PBEsol run on Na2Te3 (Cmce) finished: formation energy = -0.5 eV/atom
LDA run on Al2Sc4YN7 (I4mm) (remark: doubtful: it includes the strain energy of another functional's geometry) finished: formation energy = -2.0 eV/atom
PBE run on niobium(IV) oxide, freestanding sheet finished: formation energy = -2.3 eV/atom
PBE run on TiSnSr2O6 (P4/mmm) finished: formation energy = -2.7 eV/atom
LDA run on B2 InNi (remark: doubtful: it includes the strain energy of another functional's geometry) finished: formation energy = -0.1 eV/atom; vs lab value: InNi (P6/mmm): formation enthalpy -47.35 kJ/mol (298.15 K, experimental value quoted from Schmid)
PBE run on Sn6CuAu5 (P-3m1) finished: formation energy = -0.2 eV/atom
PBE run on CuCoSeTe (R3m) (remark: doubtful: it includes the strain energy of another functional's geometry) finished: formation energy = 0.2 eV/atom
PBE run on wurtzite Si0.5Ge0.5 finished: formation energy = 0.0 eV/atom
PBEsol run on NaLiS2 (P3m1) finished: formation energy = -0.9 eV/atom
r2SCAN+D3(BJ) run on CuSb2GaS5 (P3m1) (remark: doubtful: it includes the strain energy of another functional's geometry) finished: formation energy = -0.4 eV/atom
vdW-DF-C09 run on In2Li3 (R-3m) finished: formation energy = -0.3 eV/atom; vs lab value: formation enthalpy -130.5 kJ/mol (298 K, solution calorimetry in liquid tin)
MACE-MPA-0 (machine-learned potential) run on ReMoSe4 (P-6m2) (remark: doubtful: it includes the strain energy of another functional's geometry) finished: formation energy = -0.4 eV/atom
SevenNet-l3i5 (machine-learned potential) run on CaCO3 (Pnma) finished: formation energy = -2.3 eV/atom; vs lab value: formation enthalpy -1207.1 kJ/mol (aragonite)
revPBE run on Al2AsSb (P3m1) finished: formation energy = -0.3 eV/atom
PBEsol run on TiTa (R-3m) finished: formation energy = 0.2 eV/atom
SevenNet-l3i5 (machine-learned potential) run on CaPb2 (P63/mmc) (remark: doubtful: it relaxed to a cell whose proportions differ from the given one's by over 8%) finished: formation energy = -0.3 eV/atom